Computed values

monoclinic niobium ditelluride in C2/m, +2.25% uniaxial strain along [010] / HSE06 / density of states within about 0.2 eV of the Fermi energy 0.287 states/eV per atom
rhombohedral KNbO3 in R3m / r²SCAN / Voigt–Reuss–Hill shear modulus 44.50 GPa / VRH-averaged elastic modulus E 119.4 GPa / elastic tensor component C11 235.6 GPa / elastic tensor component C12 88.19 GPa / elastic tensor component C13 62.13 GPa
wurtzite CdSe in P63mc / PBEsol+D3(BJ) / directionally averaged hole effective mass (harmonic mean) 0.218 m_0 [measured: hole mass 0.6 m_e (density-of-states)]
NaMgAsI6 in P312 / SevenNet-l3i5+D3(BJ) (machine-learned potential) / Voigt–Reuss–Hill shear modulus 9.33 GPa / VRH-averaged elastic modulus E 24.55 GPa / elastic tensor component C11 38.48 GPa / elastic tensor component C12 17.76 GPa / elastic tensor component C13 14.03 GPa / elastic tensor component C33 32.69 GPa
BaSrPb2Te4 in P2/m / WC / electron effective mass m* 0.19 m_0
Fe5PtPd4 intermetallic in Cmmm / SCAN+rVV10 / density of states within about 0.2 eV of the Fermi energy 0.565 states/eV per atom / spin polarization near the Fermi level -53.30 % / maximum site-projected spin moment 3.192 μ_B
Ni9ZnSn2 intermetallic in P4/mmm, on the lattice of Ni9ZnGa2 / PBEsol / density of states within about 0.4 eV of the Fermi energy 0.949 states/eV per atom / spin polarization near the Fermi level -16.44 % / maximum site-projected spin moment 0.363 μ_B
WMoSeTe3 in P3m1 / rev-vdW-DF2 / unit cell dimension a 3.472 angstrom / c 27.71 angstrom / mass per unit volume 8.514 g cm⁻³ / mean nearest-neighbour distance 2.688 angstrom
Au4Ag intermetallic in I4/m / r²SCAN / unit cell dimension a 6.528 angstrom / c 4.108 angstrom / mass per unit volume 16.99 g cm⁻³ / mean nearest-neighbour distance 2.908 angstrom
Sr3Ga2O6 in R-3c / MACE-MPA-0 (machine-learned potential) / elastic tensor component C44 18.81 GPa / ν_VRH 0.342 / speed of sound (longitudinal, polycrystalline) 4.527 km s⁻¹ / S-wave velocity of the polycrystalline material 2.217 km s⁻¹ / Debye temperature (elastic) 294.4 K
silver metaphosphate in R-3 / LDA / electron effective mass m* 0.40 m_0
Ir3Rh3Pt2Al8 intermetallic in C2/m / PET-MAD-S 1.6 (machine-learned potential) (remark: doubtful: it relaxed to a cell whose proportions differ from the given one's by over 8%) / Debye temperature (elastic) 346.3 K
Ba2CoAgN2 in Pmmm / MACE-MPA-0 (machine-learned potential) / bulk modulus K 55 GPa
Fe7Pd intermetallic in I4/mmm / r2SCAN+rVV10 / net magnetization 2.5 μB/atom
rosiaite-type manganese antimonate / LDA / maximum site-projected spin moment 4.366 μ_B [measured: MnSb2O6 (P321): ordered moment 4.12 μB (for Mn, 6 K, neutron powder diffraction)]
Nb6MnMg intermetallic in Pm-3, -0.8% uniaxial strain along [111] / PBEsol / mean atomic volume 17 Å3/atom
Co3Cu2AgIn2 intermetallic in R3m / PBEsol (remark: doubtful: the cells may be in different spin or electronic states, so their differences needn't come from the stated change) / density of states within about 0.2 eV of the Fermi energy 0.955 states/eV per atom / spin polarization near the Fermi level -32.15 % / maximum site-projected spin moment 0.617 μ_B
Al2Ga2S5Se in C2, -0.75% biaxial strain in the (001) plane / r²SCAN / directionally averaged hole effective mass (harmonic mean) 0.641 m_0 / E(ε) − E(0) 1.441 meV per atom / average in-plane stress (tensile positive) -1.635 GPa
orthorhombic SrCuO2 / HISS (remark: doubtful) / theoretical bandgap energy 1.5 eV [measured: optical gap 1.42 eV (roughly, for light polarised along the Cu–O chains, at 300 K, by optical absorption and photoreflectance, on a single crystal)]
ZrTeS2 in Pm, +1% biaxial strain in the (001) plane / r2SCAN+D3(BJ) / E(ε) − E(0) 1.413 meV per atom / average in-plane stress (tensile positive) 0.982 GPa
PtNi8 intermetallic in I4/mmm, no spin / HSE06 / density of states within about 0.4 eV of the Fermi energy 0.989 states/eV per atom
Ag4In3 intermetallic in I4/mmm, at 5 GPa / MACE-MPA-0 (machine-learned potential) / mean atomic volume 19 Å3/atom
RuPd3Ge2Si2 in P4mm / PBEsol / net magnetization 0.1 μB/atom
InVO4 in I41/a, +1.5% shear strain between [100] and [001] / GLLB-SC / electron effective mass m* 1.25 m_0